First-principles data

| crystal | symmetry | case | theory | remark | result | experiment |
|---|---|---|---|---|---|---|
| YRhTe | F-43m | - | GGA-PBEsol | without LO-TO splitting | highest zone-center phonon 189 cm-1 | - |
| NaIO3 | Pmn21 | - | r²SCAN | - | onset of strong absorption (10 per μm) 3.695 eV; reflectance at 589 nm 10.86 %; refractive index at 589 nm 1.983; extinction coefficient at 589 nm 0.000; refractive index at 193 nm 1.817; extinction coefficient at 193 nm 0.940 | NaIO3 (orthorhombic, Pnma): refractive index = 1.63 (at 589 nm, middle principal value) |
| Mg2AgGaTe4 | I-42m | +4.5% uniaxial strain along [001] | GGA-PBEsol | - | volume 32 Å³/atom | - |
| TiMoN | P4/nmm | - | HISS | - | volume 11 Å³/atom | - |
| LaMo2C2 | I4/mmm | - | HSEsol | - | density of states within about 0.4 eV of the Fermi level 0.384 states/eV per atom | - |
| KAgC2 | P4/mmm | - | HSE | doubtful: it includes the strain energy of another functional's geometry | formation energy 0.3 eV/atom | - |
| Lu2RuNi3 | R-3m | -2.4% biaxial strain in the (10-10) plane | rev-vdW-DF2 | - | computed band gap 0.0 eV | - |
| ordered Cd0.75Zn0.25O | I4/mmm | - | r²SCAN | doubtful: the gap is so narrow that the bands may be crossed or inverted | computed band gap 0.1 eV | Cd0.75Zn0.25O (alloy, Fm-3m): optical gap = 2.8 eV |
| ZnPd2Cu | Fm-3m | - | r²SCAN | - | formation energy -0.4 eV/atom | - |
| Al4Se3SH4 | P1 | - | rVV10 | doubtful | electron effective mass 0.75 m_e | - |
| LaHgO6I | P312 | - | MACE-MPA-0 (machine-learned potential) | - | volume 15 Å³/atom | - |
| RbVBr6 | C2/m | - | LDA | - | volume 30 Å³/atom | - |
| Cd4Zn2Se5Te | Cm | - | GGA-PBEsol | - | volume 27 Å³/atom | - |
| LiCd2GaS4 | I-42m | biaxially strained by -3% in the (001) plane | GGA-PBEsol | - | energy relative to the unstrained cell 6.123 meV/atom; mean in-plane stress, positive in tension -1.516 GPa | - |
| ordered In0.5Al0.5P0.5Sb0.5 | Pmc21 | - | r²SCAN | - | lowest optical phonon at the zone centre (negative if imaginary) 37.48 cm⁻¹; mean lattice thermal conductivity at 300 K 17.83 W/(m K); mean lattice thermal conductivity at 300 K with a single isotope of each element 17.96 W/(m K) | - |
| Mg2BeCd3Te6 | P3m1 | - | MN15 | - | computed smallest direct gap 2.895 eV | - |
| Sr2LiO2Br | R-3m | - | SevenNet-l3i5 (machine-learned potential) | - | shear modulus (Hill average) 18.95 GPa; Young's modulus (Hill average) 50.13 GPa; elastic constant C11 80.74 GPa; elastic constant C12 35.28 GPa; elastic constant C13 25.47 GPa; elastic constant C33 90.78 GPa | - |
| Ga3Al2N2Sb3 | R3m | - | HSE | - | computed band gap 0.0 eV | - |
| Ba2SrLa3N3O3 | Cm | - | r²SCAN+D3(BJ) | - | hole mass (harmonic mean over directions) 1.097 m_e; highest zone-centre vibration of the computed cell 461.7 cm⁻¹; energy of mixing from BaLaNO and SrLaNO in the R3m structure 4.149 meV/atom | - |
| Ba3Mg2As4 | C2/m | at 3 GPa | r²SCAN | - | volume 28 Å³/atom | - |
| corundum-type Ga2O3 | - | +4.5% strain applied along the [1-100] axis | GGA-PBEsol | - | energy relative to the unstrained cell 15.28 meV/atom; uniaxial stress, positive in tension 10.79 GPa | - |
| GeC | R-3m | biaxially strained by -1.5% in the (0001) plane | HSE12s | - | computed smallest direct gap 2.994 eV | - |
| ordered Mg0.8Zn0.2S0.4Se0.6 | Imm2 | (001) plane strained biaxially by +1.5%, remaining dimensions unchanged | GGA-PBEsol | - | computed band gap 2.3 eV | - |
| ordered Hg0.5Zn0.5Se0.75Te0.25 | Cm | biaxially strained by +1.2% in the (001) plane | PET-MAD-S 1.6 (machine-learned potential) | - | volume 28 Å³/atom | - |
| MgAgZn2Se4 | I-42m | - | PET-OMAD-S (machine-learned potential) | - | elastic constant C44 20.97 GPa; Poisson's ratio (Hill average) 0.387; longitudinal speed of sound in a polycrystal 3.857 km/s; transverse speed of sound in a polycrystal 1.656 km/s; elastic Debye temperature 193.4 K | - |
| Hg2SSe | Pmm2 | - | GGA-PBEsol | without LO-TO splitting | highest zone-center phonon 253 cm-1 | - |
| LiZrPtGa | F-43m | biaxially strained by +3% in the (001) plane | optB88-vdW | - | volume 16 Å³/atom | - |
| cooperite (PtS) | - | biaxially strained by -1.6% in the (110) plane | SCAN+rVV10 | - | volume 18 Å³/atom | unstrained PtS (P42/mmc): volume = 18.36 Å³/atom (diffraction) |
| In3Ga2AsP4 | Imm2 | - | r²SCAN | - | computed band gap 1.0 eV | - |
| ordered Mg0.8Zn0.2O | I4/m | - | r²SCAN | - | volume 9 Å³/atom | - |
| LiCuH | P4/mmm | keeping the LiPdH lattice | r²SCAN | - | computed band gap 0.0 eV | - |
| NaAgS | F-43m | - | r²SCAN | - | electron effective mass 0.13 m_e | - |